Calculated properties

With r2SCAN+rVV10, we obtain for tetragonal CuTlI₂ (I4/mcm, no. 140) a V/N of 30.6 Å³ per atom.
Calculations on rhombohedral ordered Ta₀.₅Nb₀.₅C (R3m, no. 160) with r²SCAN yield a V/N of 11.4 Å³ per atom.
Calculations on BaNiF6 (R-3m) with r2SCAN+U yield a V/N of 13.5 Å³ per atom.
With r²SCAN, we obtain for tetragonal Al₂Pd₃Ge₄ (I4/mcm, no. 140) a V/N of 16.3 Å³ per atom.
With r²SCAN, we obtain for trigonal SnInAuPt (P3m1, no. 156) a V/N of 21.4 Å³ per atom.
With r2SCAN+rVV10, we obtain for cubic PbHgLi₂ (Fm3̄m, no. 225) a V/N of 19.2 Å³ per atom.
Calculations on RaBaNH (R-3m) with r2SCAN+rVV10 yield a V/N of 24.1 Å³ per atom.
Calculations on AlSeF (P-6m2) with r2SCAN+rVV10 yield a V/N of 18.7 Å³ per atom.
Calculations on γ-MnO₂ (C2/m, no. 12) with r²SCAN yield a V/N of 9.6 Å³ per atom. Measurements on it find a volume of 9.73 Å³/atom (diffraction).
Calculations on triclinic CsBrCl₄ (P1̄, no. 2) with r2SCAN+rVV10 yield a V/N of 31.0 Å³ per atom.
With r²SCAN, we obtain for cubic Pd₃RhMg₄ (Im3̄m, no. 229) a V/N of 15.3 Å³ per atom.
Calculations on Li3Rh (P6/mmm) with r2SCAN+D4 yield a V/N of 13.8 Å³ per atom.
Calculations on monoclinic Co₈S₉Cl₆₀ (C2, no. 5) with r²SCAN yield a V/N of 24.2 Å³ per atom.
With r2SCAN+rVV10, we obtain for PdAs2 (P-1) a V/N of 19.2 Å³ per atom. When PdAs2 (Pa-3) is measured, the volume is 17.87 Å³/atom (diffraction).
With r²SCAN, we obtain for orthorhombic LuRbF₄ (Cmcm, no. 63) a V/N of 19.6 Å³ per atom.
Calculations on trigonal ZnSrPH (P3m1, no. 156) with r²SCAN yield a V/N of 17.4 Å³ per atom.